Calculated properties

Task: estimate the PBEsol result for KSmO₂ [R3̄m, #166].
Answer: volume 16.6 Å³ per atom

Q: What does HSE06 give for CV₂ [P3̄m1, #164]?
A: The theoretical band gap is 0.00 eV.
As measured, VC0.5 (alloy, orthorhombic, Pbcn) has a band gap of 0 eV (a metal, no gap).

Task: estimate the PBEsol+D3(BJ)-ATM result for Sr₃Ta₂TiO₉ [P3̄m1, #164].
Answer: bulk modulus 196 GPa

Task: estimate the r2SCAN result for MoCo₂PtSi₅ [Cm, #8] (same cell size and shape as MoCo₂NiSi₅) (remark: doubtful: the gap is so narrow that the bands may be crossed or inverted).
Answer: theoretical band gap 0.04 eV

Task: estimate the r²SCAN+D3(BJ) result for NbS2 [P63/mmc] (-2% uniaxial strain along [11-20]).
Answer: volume 18.9 Å³ per atom

Q: What does PBEsol give for RbLaS₂ [R3̄m, #166]?
A: The volume is 29.7 Å³ per atom.
Experimentally, RbLaS2 (R-3m) has a volume of 30.54 Å³/atom (293 K, diffraction).

Task: estimate the PET-OMat-S (machine-learned potential) result for BaCuTeF [P4/nmm].
Answer: volume 23.6 Å³ per atom

Task: estimate the PBEsol result for chalcopyrite copper indium sulfide.
Answer: shear modulus (Hill average) 26.61 GPa, Young's modulus (Hill average) 71.48 GPa, elastic constant C11 96.35 GPa, elastic constant C12 64.85 GPa, elastic constant C13 65.87 GPa and elastic constant C33 97.33 GPa

Q: What does PBEsol give for NiPtSn₈ [C222, #21]?
A: The volume is 22.8 Å³ per atom.

Task: estimate the PBEsol result for W₂Pt₂S₆TeSe [Cm, #8].
Answer: energy of formation -0.39 eV per atom

Q: What does r2SCAN give for Cu₄Ag₅ [I4/mmm, #139]?
A: The density is 9.872 g/cm³, the mean distance to the nearest neighbour is 2.612 Å, the lattice constant a is 8.243 Å, the lattice constant c is 3.929 Å and the mean distance from the Cu site to its 12 nearest neighbours is 2.721 Å.

Task: estimate the HSE06 result for PbTi₃O₇ [P2₁/m, #11] (uniaxial strain ε = -2% along [100]).
Answer: theoretical smallest direct gap 3.636 eV